DFT results

r2SCAN+rVV10 run on La3TiBi5 (P6_3/mcm) finished: bulk modulus = 60 GPa
r2SCAN run on Mn3O2(PO4)2 (P-1) (remark: the magnetic order is undecided) finished: max. atomic moment = 3.21 μ_B, saturation magnetization = 0.22 T, E(lowest non-FM order) − E(FM) = -44 meV per magnetic atom
r2SCAN+rVV10 run on IrTeI (P3m1) finished: density ρ = 8.86 g/cm^3, E_compound − E_competing phases = 58 meV per atom
HSEsol run on KCuTe (P6_3/mmc) finished: atomic volume = 28 A^3/atom [experimental value: volume 28.57 Å³/atom (diffraction)]
r2SCAN run on IrInSb (F-43m) finished: ΔEf = -0.3 eV atom⁻¹
HSE06 run on La2LuCl9 (P321) finished: total magnetic moment per atom = 0.0 μB per atom
r2SCAN run on ZrPtBe2 (Fm-3m) finished: atomic volume = 13 A^3/atom
r2SCAN run on TiRuP (Pnma) finished: density ρ = 7.28 g/cm^3, E_compound − E_competing phases = -77 meV per atom, energy of cohesion = 5.90 eV atom⁻¹, electronic DOS g(EF) = 0.72 per eV per atom
r2SCAN run on BaLaMgRuO6 (R3) finished: ΔEf = -2.7 eV atom⁻¹
PBE0 run on K2ThF6 (P-62m) finished: total magnetic moment per atom = 0.0 μB per atom
PBE run on Co2VO5 (P-1) finished: max. atomic moment = 0.35 μ_B, saturation magnetization = 0.16 T, magnitude of the spin polarization at the Fermi level = 88 %, E(lowest non-FM order) − E(FM) = 3 meV per magnetic atom
r2SCAN run on D019 Mg0.75Cd0.25 finished: bulk modulus = 46 GPa
PBEsol run on L10 NiCu (P4/mmm) finished: density ρ = 9.42 g/cm^3, electronic DOS g(EF) = 1.08 per eV per atom
r2SCAN run on RbCuCdS2 (P3m1), no spin finished: atomic volume = 24 A^3/atom
r2SCAN+rVV10 run on Rb2NiO3 (Cmcm) finished: atomic volume = 19 A^3/atom
r2SCAN+U run on NiCoOF3 (Pmn2_1) finished: max. atomic moment = 2.83 μ_B, saturation magnetization = 0.00 T, E(lowest non-FM order) − E(FM) = -141.9 meV per magnetic atom